| compound | symmetry | system | theory | remark | result | measured |
|---|---|---|---|---|---|---|
| cuprite (Cu2O) | - | (111) slab, 4.9 Å slab | PBE+U | - | IP 5.39 eV | ionisation energy 5.78 eV ((111) face, 90 K, 6 eV laser photoemission) |
| Bi1 Sb1 Se1 Te2 | - | Sn incorporated on the Bi sublattice in a sheet, on 1 of 4 sublattice sites | PBE+D3 | - | electron work function 4.83 eV | - |
| Ir1 O2 | P42/mnm, #136 | neutral B interstitial, 24-atom host supercell, Ir-rich regime | PBE | - | E_form 0.22 eV | - |
| Mo2 Se1 Te7 W2 | Pm, #6 | neutral W vacancy (next to 2 Se, 4 Te and 2 W), pure-element reservoirs, 24-atom supercell | PET-OMAD-S (machine-learned potential) | doubtful: it includes the strain energy of another functional's geometry | E_form 1.82 eV | - |
| Cs1 O2 | I4/mmm, #139 | neutral Cs vacancy, Cs-rich chemical potentials, 24 atoms per supercell, biaxial ε∥ = -2% in (001) | LDA | doubtful: it includes the strain energy of another functional's geometry | E_form 3.93 eV | - |
| (110)-oriented Te1 Zn1 surface | F-43m, #216 | 13.0 Å slab | PBEsol | - | mean NN distance 2.594 angstrom; height difference between the highest and lowest nuclei in the film 11.13 angstrom; min. internuclear distance 2.573 angstrom | - |
| FeB-type HfSi | Pnma | (001) surface, 10.4 Å film | PBEsol | - | electron work function 4.09 eV | - |
| EuMg2Bi2 | P-3m1 | (0001) surface, 15.3 Å film | PBEsol | - | density of states N(E) averaged over approximately EF ± 0.2 eV 1.006 states/eV per atom; spin polarization P close to the Fermi level 98.77 %; maximum spin magnetic moment on a single atom 6.634 μB | - |
| (001)-oriented Al1 N3 Sc2 surface | I4/mmm, #139 | 13.1 Å slab | MACE-MPA-0 (machine-learned potential) | - | specific surface energy 1.10 J/m² | - |
| Ge3 S2 Sb6 Se1 Te9 | - | 2D sheet | HSE06 | - | calculated bandgap 0.45 eV | - |
| (10-10)-oriented I1 Li1 surface | P63mc, #186 | 7.9 Å slab | HSE06 | - | EA 1.88 eV | I1 Li1 (Fm-3m): electron affinity 1.4 eV |
| (11-20)-oriented Ga2 N1 P1 surface | R3m, #160 | 5.3 Å slab | PBEsol | - | IP 5.21 eV | - |
| Ge3 Si7 | Cm, #8 | Ga incorporated on the Si sublattice (site 2 of 7), on 1 of 21 sublattice sites | GFN1-xTB (tight binding) | - | calculated largest eigenvalue gap in the neighborhood of the Fermi level 0.290 eV; calculated occupied-unoccupied gap 0.000 eV | Si0.70Ge0.30 (alloy, amorphous): optical gap 1.5 eV (film, hydrogenated amorphous alloy) |
| B2 C1 Se1 | - | 2D sheet | PBE | doubtful | IP 3.83 eV | - |
| O8 Sc1 Ta2 Y1 | P2, #3 | W incorporated on the Ta sublattice (site 1 of 2), on 1 of 4 sublattice sites | LDA | doubtful: it includes the strain energy of another functional's geometry | ΔE_sub 3.56 eV | - |
| (100)-oriented rutile SnO2 surface | - | 11.9 Å slab | WC | - | calculated bandgap 1.43 eV | SnO2 (P42/mnm): band gap 3.5 eV (n-type electrode) |